kyawthuite (bismuth antimonate) (space group C2/c)
functional: r2SCAN+D4
calculated electronic band gap: 3.47 eV

dibismuth trisulfate (Bi₂(SO₄)₃) (space group R-3)
functional: r²SCAN
calculated electronic band gap: 5.05 eV

ordered Ba₀.₅Ca₀.₅Si (space group Pmmn)
functional: GGA-PBE
calculated electronic band gap: 0.00 eV

ordered Ga₁.₅Al₀.₅O₃ (space group R3)
functional: HSE
calculated electronic band gap: 5.22 eV
experimental value: Ga1.5Al0.5O3 (alloy, monoclinic beta, C2/m): band gap 5.15 eV (film, XPS energy loss onset)

Tb₂Ni₃Ir (space group R-3m)
functional: r²SCAN
remark: 4f levels left out
calculated electronic band gap: 0.00 eV

BeW2S7 (space group C2)
functional: DD-r2SCANH with spin-orbit coupling
calculated electronic band gap: 2.66 eV

Rb₂SiS₃ (space group C2/m)
functional: DD-r2SCANH with spin-orbit coupling
calculated electronic band gap: 5.22 eV

HfZr₂ (space group P6/mmm)
functional: r²SCAN
calculated electronic band gap: 0.00 eV
experimental value: HfZr2 (phase not stated): band gap 0 eV (a metal, no gap)

NaInS2 (space group R-3m)
functional: HSE
calculated electronic band gap: 2.80 eV
experimental value: band gap 2.3 eV

YCu₂PbP₂ (space group P-3m1)
functional: r²SCAN
calculated electronic band gap: 0.00 eV

LaTeBr (space group Pmmn)
functional: TASK
calculated electronic band gap: 2.92 eV

stannic sulfide (SnS₂) (space group P6₃/mmc)
functional: HSE
calculated electronic band gap: 2.25 eV
experimental value: SnS2 (2H, P-3m1): band gap 2.2 eV (indirect)

Li₂CaSiSe₄ (space group I-42m)
functional: HSE
calculated electronic band gap: 2.74 eV

U2Sb3As (space group P-4m2)
functional: r²SCAN
calculated electronic band gap: 0.00 eV

bismuth(III) chloride (BiCl₃) (space group P-3)
functional: HSE06+D3
calculated electronic band gap: 4.66 eV

NaTl2YF6 (space group Fm-3m)
functional: HSE
calculated electronic band gap: 5.76 eV

ordered MgTe₀.₂₅Se₀.₅S₀.₂₅ (space group P-4m2)
functional: HSE
calculated electronic band gap: 2.86 eV

RbMgScF₆ (space group F-43m)
functional: HSE
calculated electronic band gap: 9.23 eV

CsInO2 (space group P63/mmc)
functional: DD-r2SCANH with spin-orbit coupling
calculated electronic band gap: 4.54 eV

double perovskite NaBa₂IO₆
functional: HSE
calculated electronic band gap: 4.45 eV

Zn₃Te₂Br₂ (space group Cm)
functional: HSE
calculated electronic band gap: 2.23 eV

Mg₄Ga₃B₆ (space group R-3m)
functional: r²SCAN
calculated electronic band gap: 0.00 eV

Co(CN)₃ (space group Fm-3m)
functional: HSE
calculated electronic band gap: 5.28 eV

Rb₇Al₃O₈ (space group I-4m2)
functional: HSE
calculated electronic band gap: 2.28 eV